Calculated properties

Formula  Space group  System  Functional  Result  observed
HfN  F-43m  C substituting for N, 1 in 16  GGA-PBEsol  lattice constant a 4.867 Å; mean distance from the doped site to its 4 nearest neighbours 2.134 Å; change in volume per atom 0.310 %  -
Hf3ZrN4Cl4  Cm  -  PBE+D3(BJ)  lattice constant a 18.48 Å; lattice constant b 3.573 Å; lattice constant c 6.189 Å; density 6.741 g/cm³; mean distance to the nearest neighbour 2.317 Å; β of the conventional cell 96.40 °  -
EuNi2As2  I4/mmm  Cu substituting for Ni, 25% Cu  GGA-PBE  lattice constant a 4.111 Å; lattice constant c 10.30 Å; mean distance from the doped site to its 4 nearest neighbours 2.433 Å; change in volume per atom 1.683 %  -
TiSi  Pnma  Zn substituting for Si, under +2.4% of biaxial strain in the (100) plane, 25% Zn  GGA-PBE  lattice constant a 6.507 Å; lattice constant b 3.738 Å; lattice constant c 5.131 Å; mean distance from the doped site to its 9 nearest neighbours 2.636 Å; change in volume per atom 1.690 %  -
HfRu2IrO8  P2/m  substitutional N on the O site (next to 2 Ir and 1 Ru), N doping level: 6.25%  GGA-PBE  lattice constant a 4.633 Å; lattice constant b 3.166 Å; lattice constant c 9.241 Å; mean distance from the doped site to its 3 nearest neighbours 1.926 Å; change in volume per atom 0.108 %  -
W2MoS3Se3  Cm  -  r²SCAN+D3(BJ)  lattice constant a 12.92 Å; lattice constant b 3.239 Å; lattice constant c 9.842 Å; density 7.606 g/cm³; mean distance to the nearest neighbour 2.440 Å; β of the conventional cell 122.3 °  -
Al7P3As4  C2  substitutional Ge on the Al site (site 2 of 4), on 1 of 14 sublattice sites  GGA-PBE  lattice constant a 12.65 Å; lattice constant b 5.646 Å; lattice constant c 8.920 Å; mean distance from the doped site to its 4 nearest neighbours 2.516 Å; change in volume per atom 0.743 %  -
Mg2SnSiN4  I-4  substitutional In on the Mg site (site 1 of 2), doped with 25% indium and biaxially strained by +3% in the (001) plane  GGA-PBEsol  lattice constant a 4.852 Å; lattice constant c 8.753 Å; mean distance from the doped site to its 4 nearest neighbours 2.257 Å; change in volume per atom 4.179 %  -
KRbWCl6  F-43m  Mo substituting for W, 1 in 4  GGA-PBEsol  lattice constant a 9.766 Å; mean distance from the doped site to its 6 nearest neighbours 2.375 Å; change in volume per atom 0.065 %  -
ordered HfSe0.5Te1.5  P3m1  -  PBE+D3(BJ)  lattice constant a 3.792 Å; lattice constant c 13.42 Å  -
FeB-type YNi  Pnma  -  GGA-PBE  lattice constant a 7.155 Å; lattice constant b 4.124 Å; lattice constant c 5.492 Å; density 6.050 g/cm³; mean distance to the nearest neighbour 2.702 Å; shortest distance between two atoms 2.520 Å  a = 7.156, b = 4.124, c = 5.515 Å (diffraction, on the paper's own axes)
CrVO3  R3c  substitutional Cd on the vanadium site, on 1 of 8 sublattice sites  r2SCAN meta-GGA  lattice constant a 5.010 Å; lattice constant c 13.76 Å; mean distance from the doped site to its 6 nearest neighbours 2.239 Å; change in volume per atom 1.735 %  -
Ca2ZnP2  I4/mmm  substitutional Ag on the Ca site, on 1 of 10 sublattice sites  GGA-PBEsol  lattice constant a 4.058 Å; lattice constant c 14.85 Å; mean distance from the doped site to its 5 nearest neighbours 2.738 Å; change in volume per atom -2.579 %  -
BaAl2TiO6  R-3  -  GGA-PBE  lattice constant a 5.029 Å; lattice constant c 19.00 Å  -
NbW4  Fmmm  -  GGA-PBEsol  lattice constant a 3.168 Å; lattice constant b 4.485 Å; lattice constant c 22.53 Å; density 17.19 g/cm³; mean distance to the nearest neighbour 2.727 Å; shortest distance between two atoms 2.723 Å  -
Mn2FeSSe2  P3m1  -  GGA-PBEsol  lattice constant a 3.570 Å; lattice constant c 8.559 Å  -
Na3SbO3  I-43m  -  GGA-PBEsol  lattice constant a 9.507 Å  -
ZrMn2 Laves phase  -  -  GGA-PBEsol  lattice constant a 4.859 Å; lattice constant c 8.094 Å; density 8.072 g/cm³; mean distance to the nearest neighbour 2.556 Å; mean distance from Zr to its 16 nearest neighbours 2.897 Å  a = 5.03 Å (C14, X-ray diffraction)
AlCl3  -  sheet  GGA-PBE  lattice constant a 6.028 Å; mean distance to the nearest neighbour 2.345 Å; height between the outermost atoms 2.677 Å; mean distance from Cl to its 2 nearest neighbours 2.345 Å  -
NiAs2  -  (111)-oriented film, ~10 Å thick  GGA-PBEsol  lattice constant a 4.088 Å; mean distance to the nearest neighbour 2.474 Å; height between the outermost atoms 8.130 Å  -
ZrN  P63/mmc  -  GGA-PBEsol  lattice constant a 3.169 Å; lattice constant c 5.639 Å; density 7.125 g/cm³; mean distance to the nearest neighbour 2.310 Å; shortest distance between two atoms 2.310 Å  ZrN (cubic, Fm-3m): density = 7.09 g/cm³ (298 K)
Mg3Cu5  C222  -  GGA-PBEsol  lattice constant a 5.265 Å; lattice constant b 7.866 Å; lattice constant c 5.305 Å; density 5.904 g/cm³; mean distance to the nearest neighbour 2.604 Å; mean distance from Cu to its 12 nearest neighbours 2.689 Å  -
Ta3VO10  Amm2  -  r2SCAN meta-GGA  lattice constant a 6.998 Å; lattice constant b 7.027 Å; lattice constant c 9.248 Å  -
Ru2ZnSi  P4/mmm  substitutional Fe on the Ru site, Fe doping level: 12.5%  GGA-PBEsol  lattice constant a 2.907 Å; lattice constant c 5.984 Å; change in volume per atom -0.604 %  -
tetragonal SrHfO3  -  substitutional Sc on the Hf site, on 1 of 8 sublattice sites  GGA-PBE  lattice constant a 5.795 Å; lattice constant c 8.341 Å; mean distance from the doped site to its 6 nearest neighbours 2.110 Å; change in volume per atom 0.140 %  -
CdI2  R-3m  -  PBE+D3(BJ)  lattice constant a 4.244 Å; lattice constant c 61.30 Å; density 5.723 g/cm³; mean distance to the nearest neighbour 3.001 Å; mean spacing of the layers 6.811 Å  CdI2 (phase not stated): density = 5.7 g/cm³ (298 K)
GeSi3  P2/m  P substituting for Si (next to 1 Ge and 3 Si), 1 in 24  r2SCAN meta-GGA  lattice constant a 6.698 Å; lattice constant b 3.888 Å; lattice constant c 6.701 Å; mean distance from the doped site to its 4 nearest neighbours 2.368 Å; change in volume per atom -0.682 %  -
MgCd2Zn3O6  C2  -  GGA-PBE  lattice constant a 10.67 Å; lattice constant b 4.787 Å; lattice constant c 6.759 Å; density 5.482 g/cm³; mean distance to the nearest neighbour 2.032 Å; β of the conventional cell 108.2 °  -
rh-In2O3  -  substitutional Hg on the In site, on 1 of 12 sublattice sites  r2SCAN meta-GGA  lattice constant a 5.542 Å; lattice constant c 14.64 Å; mean distance from the doped site to its 6 nearest neighbours 2.319 Å; change in volume per atom 1.199 %  -
InGaSb2  P3m1  Pb substituting for Ga (site 1 of 3), 11.1% Pb  GGA-PBEsol  lattice constant a 4.511 Å; lattice constant c 21.95 Å; mean distance from the doped site to its 4 nearest neighbours 2.952 Å; change in volume per atom 1.942 %  -
GaAlAsSb  Pmm2  substitutional Se on the Sb site, Se doping level: 25%  GGA-PBEsol  lattice constant a 4.152 Å; lattice constant b 4.134 Å; lattice constant c 5.930 Å; mean distance from the doped site to its 4 nearest neighbours 2.588 Å; change in volume per atom -1.321 %  -
SrAl4  -  (100)-oriented film, ~11 Å thick  GGA-PBEsol  lattice constant a 4.411 Å; lattice constant b 11.21 Å; mean distance to the nearest neighbour 2.782 Å; height between the outermost atoms 9.086 Å  -